Simulation summary

Within PET-OMat-S (machine-learned potential), ordered Ru2Ge0.5Si0.5 (P-6m2, hexagonal) (remark: without LO-TO splitting) is found to have a highest optical phonon frequency at Γ of 304 cm-1.

Within SevenNet-0 (machine-learned potential), ordered Ba2Hf0.5Zr0.5NbO6 (P4/mmm, tetragonal) (remark: without LO-TO splitting) is found to have a highest optical phonon frequency at Γ of 734 cm-1.

pyrochlore Ti2La2O7 was studied in r2SCAN meta-GGA (remark: without LO-TO splitting), where its highest optical phonon frequency at Γ equals 716 cm-1.

Within PET-OMat-S (machine-learned potential), In3BN4 (Pm) (remark: without LO-TO splitting) is found to have a highest optical phonon frequency at Γ of 1009 cm-1.

Within r2SCAN meta-GGA, SrHfSb2S2 (P4mm) (remark: without LO-TO splitting) is found to have a highest optical phonon frequency at Γ of 286 cm-1.

Within PET-MAD-S 1.6 (machine-learned potential), Nb5HfN6 (R32, rhombohedral) (remark: without LO-TO splitting) is found to have a highest optical phonon frequency at Γ of 676 cm-1.

Experiment gives CdS (F-43m) a highest zone-centre phonon of 246 cm⁻¹ (film, 4.1 nm, 100 K, in situ resonant Raman). Within SCAN, zinc-blende CdS (remark: without LO-TO splitting) is found to have a highest optical phonon frequency at Γ of 220 cm-1.

Within DFT (PBEsol), Sn3ZrC4 (P-43m, cubic) (remark: without LO-TO splitting) is found to have a highest optical phonon frequency at Γ of 692 cm-1.

Within SevenNet-l3i5 (machine-learned potential), Pt3Cs2S2Se2 (Fmm2, orthorhombic) (+3% uniaxial strain along [100]) (remark: without LO-TO splitting) is found to have a highest optical phonon frequency at Γ of 306 cm-1.

Measurements on unstrained TiO2 (rutile, P42/mnm) find a highest zone-centre phonon of 826 cm⁻¹ (Raman-active B2g mode). Within r2SCAN meta-GGA, rutile TiO2 (P42/mnm) (+1% biaxial strain in the (001) plane, other dimensions held) (remark: without LO-TO splitting) is found to have a highest optical phonon frequency at Γ of 787 cm-1.

InTe (I4/mcm, tetragonal) was studied in DFT (PBE) (remark: without LO-TO splitting), where its highest optical phonon frequency at Γ equals 176 cm-1.

Si3C (R3m, rhombohedral) (-2% uniaxial strain along [0001]) was studied in Tersoff (force field) (remark: without LO-TO splitting), where its highest optical phonon frequency at Γ equals 892 cm-1.

TaBSi2 (P3m1) (on the lattice of TaBGe2) was studied in DFT (PBEsol) (remark: without LO-TO splitting), where its highest optical phonon frequency at Γ equals 569 cm-1.

WTiO5 (Pm, monoclinic) was studied in PET-OMat-S (machine-learned potential) (remark: without LO-TO splitting), where its highest optical phonon frequency at Γ equals 808 cm-1.

In the lab, unstrained TaS2 (2H, P63/mmc) shows a highest zone-centre phonon of 404 cm⁻¹ (single crystal, 300 K, Raman spectroscopy). Within DFT-LDA, 1T-TaS2 (P-3m1, trigonal) (+1% uniaxial strain along [1-100]) (remark: without LO-TO splitting) is found to have a highest optical phonon frequency at Γ of 381 cm-1.

Within DFT (PBEsol), Sn2TiO6 (C2, monoclinic) (remark: without LO-TO splitting) is found to have a highest optical phonon frequency at Γ of 823 cm-1.

Al4NP2As (R3m) was studied in GFN1-xTB (tight binding) (remark: without LO-TO splitting), where its highest optical phonon frequency at Γ equals 497 cm-1.

Within PET-OMat-S (machine-learned potential), ordered Ga0.75Al0.25As (Amm2, orthorhombic) (at 4 GPa) (remark: without LO-TO splitting) is found to have a highest optical phonon frequency at Γ of 374 cm-1.

FePtPd6 (Cmcm) was studied in EAM (force field) (remark: without LO-TO splitting), where its highest optical phonon frequency at Γ equals 224 cm-1.

ordered Cd0.25Hg0.75S0.75Te0.25 (P3m1, trigonal) was studied in DFT (PBEsol) (remark: without LO-TO splitting), where its highest optical phonon frequency at Γ equals 274 cm-1.

Experiment gives ZrGeO4 (I41/a) a highest zone-centre phonon of 802 cm⁻¹ (powder, Raman spectroscopy). Within MACE-MPA-0 (machine-learned potential), ZrGeO4 (P-4m2, tetragonal) (remark: without LO-TO splitting) is found to have a highest optical phonon frequency at Γ of 670 cm-1.

Within MACE-MPA-0 (machine-learned potential), AlLuLa2O6 (P-6m2, hexagonal) (remark: without LO-TO splitting) is found to have a highest optical phonon frequency at Γ of 817 cm-1.

ordered Hf1.5Zr1.5Al3C5 (P-3m1, trigonal) was studied in PET-OMAD-S (machine-learned potential) (remark: without LO-TO splitting), where its highest optical phonon frequency at Γ equals 802 cm-1.

SbBN2 (R3, rhombohedral) was studied in MACE-MPA-0+D3(BJ) (machine-learned potential) (remark: without LO-TO splitting), where its highest optical phonon frequency at Γ equals 1071 cm-1.

Within DFT (PBEsol), NaBaCeAsO6 (F-43m) (-4.5% biaxial strain in the (001) plane) (remark: without LO-TO splitting) is found to have a highest optical phonon frequency at Γ of 873 cm-1.

Within r2SCAN meta-GGA, ordered In0.5Ga0.5N (P3m1, trigonal) (+1.5% biaxial strain in the (0001) plane) (remark: without LO-TO splitting) is found to have a highest optical phonon frequency at Γ of 647 cm-1.

Within DFT (PBE), CaLiF3 (Pm-3m, cubic) (remark: without LO-TO splitting) is found to have a highest optical phonon frequency at Γ of 535 cm-1.

Sr2ScTaO6 (C2/c) (+1.5% biaxial strain in the (001) plane) was studied in MACE-MPA-0 (machine-learned potential) (remark: without LO-TO splitting), where its highest optical phonon frequency at Γ equals 776 cm-1.

Within DFT (PBEsol), MnP-type PdSi (remark: without LO-TO splitting) is found to have a highest optical phonon frequency at Γ of 385 cm-1.

ZnSiN2 (P3m1, trigonal) was studied in DFT-LDA (remark: without LO-TO splitting), where its highest optical phonon frequency at Γ equals 1018 cm-1.

Within SevenNet-l3i5 (machine-learned potential), ordered Sn0.5Si0.5O2 (C2, monoclinic) (on the lattice of GeSiO4) (remark: without LO-TO splitting) is found to have a highest optical phonon frequency at Γ of 1109 cm-1.

NaCl-type YAs was studied in RPBE (remark: without LO-TO splitting), where its highest optical phonon frequency at Γ equals 170 cm-1.